Calculated properties

LDA (VWN) run on zincblende Si0.5Sn0.5 finished: computed electronic band gap = 0.37 eV
DFT-PBE run on parkerite-type Pd3Bi2Se2, biaxially strained by -1% in the (100) plane finished: longest center-to-vertex distance in the Se coordination polyhedron = 2.494 Å, lattice strain Δd/d0 of the (100) planes = 1.205 %
HSE06@PBE run on YLuTa2O8 in P2, biaxially strained by -1.2% in the (010) plane finished: computed Eg^dir = 6.401 eV
DFT-PBE run on IrMoO4 in Cmmm (remark: not the ground state) finished: cell volume per atom = 11.2 Å³/atom
GW (G₀W₀@PBE) run on cubic SrTiO3 in Pm-3m, -1% biaxial strain in the (110) plane finished: computed electronic band gap = 3.20 eV; vs lab value: unstrained SrTiO3 (perovskite, Pm-3m): band gap 3.3 eV
MEAM (force field) run on 3C-silicon carbide in F-43m, -1.5% [001] uniaxial strain finished: lowest ω_opt(Γ) (< 0 if imaginary) = 1143 cm-1
GFN1-xTB (tight binding) run on ordered Sn0.3Ge0.4Si0.3 in Cm, biaxially strained by -2% in the (001) plane finished: energy relative to the unstrained structure = 6.719 meV atom⁻¹, average of the two in-plane principal stresses (tension taken as positive) = -1.968 GPa
DFT-PBE run on ordered Al1.5Ga0.5O3 in R32, R32 configuration, 39% heteroatomic pairs finished: density = 4.525 g/cm³, average nearest-neighbour interatomic distance = 1.892 Å, length of lattice vector a = 4.867 Å, lattice parameter c = 26.48 Å
rigid-ion Morse (force field) run on ordered Ba0.5Ca0.5TiO3 in Imm2, biaxially strained by +2% in the (100) plane (remark: doubtful) finished: cell volume per atom = 12.5 Å³/atom
PBE+D3(BJ) run on RuSe2 (ruthenium diselenide) in P63/mmc finished: bulk modulus B = 54 GPa
DFT-PBE run on Hg2AsI in R3m, -0.8% biaxial strain in the (0001) plane finished: computed electronic band gap = 0.00 eV
DFT (LDA) run on Sn5Cd3O8 in P4mm (remark: doubtful: it includes the strain energy of another functional's geometry) finished: ΔHf = -1.28 eV per atom
MACE-MPA-0 (machine-learned potential) run on Ge3SnTi2O9 in P4/mmm (remark: without LO-TO splitting) finished: highest optical phonon frequency at Γ = 841 cm-1
DFT-PBEsol run on LuMnHg2 in P4/mmm, biaxially strained by +1% in the (100) plane finished: magnetic moment per atom = 0.00 μ_B/atom
DFT (r2SCAN) run on La2Ti2O7 (lanthanum dititanate) in Cmc21, (001) biaxial strain, ε∥ = +3%, ε⊥ = 0 finished: computed Eg^dir = 3.229 eV; vs lab value: unstrained La2Ti2O7 (monoclinic perovskite, P21): band gap 3.8 eV
PBE0 run on LiOH (lithium hydroxide) in P4/nmm finished: computed Eg^dir = 6.890 eV
DFT (r2SCAN) run on Pb3Be3S2Se4 in P4mm finished: density = 6.059 g/cm³, average nearest-neighbour interatomic distance = 2.318 Å, length of lattice vector a = 4.054 Å, lattice parameter c = 17.15 Å, ⟨d⟩ from the Be site to its 6 NNs = 2.693 Å
DFT-PBEsol run on VNbO4 in Cmmm, biaxially strained by +3.6% in the (001) plane finished: magnetic moment per atom = 0.28 μ_B/atom
DFT-PBE run on InNbS4 in Cmmm, under 8 GPa finished: length of lattice vector a = 8.229 Å, b lattice parameter = 8.517 Å, lattice parameter c = 3.568 Å, density = 4.462 g/cm³, average nearest-neighbour interatomic distance = 2.415 Å, shortest In nearest-neighbour distance = 2.481 Å
DFT-PBE run on ordered Sc0.5In0.5N in P3m1, biaxially strained by +3.6% in the (0001) plane (remark: without LO-TO splitting) finished: highest optical phonon frequency at Γ = 515 cm-1
DFT-PBEsol run on ordered In0.75Ga0.25P in R3m, +3% [0001] uniaxial strain finished: average electron effective mass = 0.04 mₑ
DFT-PBE run on NbWTi2O8 in P2/m, biaxially strained by +2% in the (010) plane finished: computed electronic band gap = 0.00 eV
PET-OMat-S (machine-learned potential) run on ordered Hf0.25Zr0.75O2 in P-42m, biaxially strained by -3% in the (110) plane finished: energy relative to the unstrained structure = 20.66 meV atom⁻¹, average of the two in-plane principal stresses (tension taken as positive) = -4.382 GPa
PET-OMAD-S (machine-learned potential) run on TiWCN in R3m (remark: without LO-TO splitting) finished: highest optical phonon frequency at Γ = 718 cm-1